First-principles data

Cd5 S6 Zn1 in P3m1, +1% biaxial strain in the (0001) plane; DFT (PBEsol) (remark: without LO-TO splitting); top zone-centre optical mode: 317 cm-1
Pb2ZrRuO6 in P4/mmm; DFT (PBEsol); mean density of states in a window of roughly ±0.2 eV centred on E_F: 0.346 states/eV per atom; spin polarisation near the Fermi level: -26.13 %; highest spin magnetic moment among all atomic sites: 1.217 μ_B
Ag8O3S in P-42m; MACE-MPA-0 (machine-learned potential) (remark: doubtful: it relaxed to a cell whose proportions differ from the given one's by over 8%); VRH shear modulus G: 3.51 GPa; E_VRH: 10.33 GPa; single-crystal elastic constant C11: 62.70 GPa; single-crystal elastic constant C12: 56.43 GPa; single-crystal elastic constant C13: 53.83 GPa; single-crystal elastic constant C33: 57.87 GPa
Pt2 S7 Se1 Sn2 in Cm, -3% uniaxial strain along [010]; DFT (PBE); longest center-to-vertex distance in the Sn coordination polyhedron: 2.704 angstrom; avg. transverse strain ε_T: 0.740 %
tungsten dinitride (WN2) in P6_3/mmc, +1.2% uniaxial strain along [0001]; DFT (PBE) (remark: without LO-TO splitting); top zone-centre optical mode: 1048 cm-1
yttrium orthoaluminate (YAlO3) in R32, at 4 GPa; DFT-LDA; V/N: 10.8 Å3/atom [experimental value: YAlO3 (P63/mmc) at ambient pressure: volume = 12.34 Å³/atom (diffraction)]
Sc2YN3 in C2/m, on the lattice of Sc2InN3; DFT-LDA; mean density of states in a window of roughly ±0.4 eV centred on E_F: 0.046 states/eV per atom
CaVSi in P4/nmm, on the lattice of CaMnSi; r2SCAN meta-GGA; mean density of states in a window of roughly ±0.2 eV centred on E_F: 0.692 states/eV per atom
infinite-layer SrFeO2, spins alternating (110) planes; DFT (PBE); V/N: 14.0 Å3/atom [experimental value: SrFeO2 (P4/mmm): volume = 13.84 Å³/atom (diffraction)]
Cd3 Pb3 Se2 Te4 in P3m1; PET-MAD-S 1.6 (machine-learned potential) (remark: without LO-TO splitting); top zone-centre optical mode: 171 cm-1
C4 Si3 Ti1 in P3m1, -3% uniaxial strain along [11-20]; GFN1-xTB (tight binding); orientationally averaged effective hole mass (harmonic average): 1.271 m0; E_strain: 9.761 meV/atom; uniaxial stress (tension positive): -9.256 GPa
Fe1 Ni1 S2 Ta2 in Pm; DFT (PBE); ρ: 10.03 g/cc; average nearest-neighbor distance ⟨d_NN⟩: 2.338 angstrom; a: 4.962 angstrom; lattice constant b: 3.537 angstrom; c: 5.103 angstrom; cell angle beta (conventional cell): 91.39 deg
niobium nitride (NbN) in P-62m; DFT (PBE); mean density of states in a window of roughly ±0.2 eV centred on E_F: 0.147 states/eV per atom; energy per atom referenced to the WC-type structure: -11.38 meV/atom
rock-salt YSe in Fm-3m, at 1 GPa; DFT (PBEsol); V/N: 22.8 Å3/atom [experimental value: YSe (Fm-3m) at ambient pressure: volume = 23.19 Å³/atom (diffraction)]
wurtzite indium phosphide in P6_3mc, -2% biaxial strain in the (0001) plane; PBE+D3(BJ) (remark: without LO-TO splitting); top zone-centre optical mode: 336 cm-1 [experimental value: InP (F-43m): highest zone-centre phonon = 304 cm⁻¹ (at room temperature, by Raman scattering, on a single crystal)]
Li5Cl4Br in I4/mmm, at 4 GPa; DFT (PBEsol); orientationally averaged effective hole mass (harmonic average): 0.856 m0
Cu1 Ga1 S1 Se1 in Cc, +0.75% biaxial strain in the (001) plane; DFT (PBE); V/N: 21.0 Å3/atom
Co3 In1 S2 Sn1 in R-3m, +3% biaxial strain in the (11-20) plane; rev-vdW-DF2; E_strain: 16.85 meV/atom; avg. in-plane stress (+ = tension): 5.378 GPa
tungsten carbide (WC) in P6_3mc; DFT (PBE); mean density of states in a window of roughly ±0.2 eV centred on E_F: 0.424 states/eV per atom
Br4 Hg1 Zn1, 2D form; DFT (PBE); IP: 6.88 eV
Al1 Ga1 N2 in P3m1, +1.6% biaxial strain in the (0001) plane; GLLB-SC; calculated smallest valence-to-conduction band gap at the same k-point: 4.081 eV
Y3Sc2GaN6 in P3m1, -1.6% biaxial strain in the (11-20) plane; DFT (PBEsol); strain perpendicular to the (11-20) plane: 1.137 %
Al6 Ti1 W1 in C2/m, +3% uniaxial strain along [010]; LAK; calculated band-gap energy: 0.00 eV
N2 Nb1 Ta1 in P-6; DFT (PBE) (remark: doubtful); mean density of states in a window of roughly ±0.4 eV centred on E_F: 0.139 states/eV per atom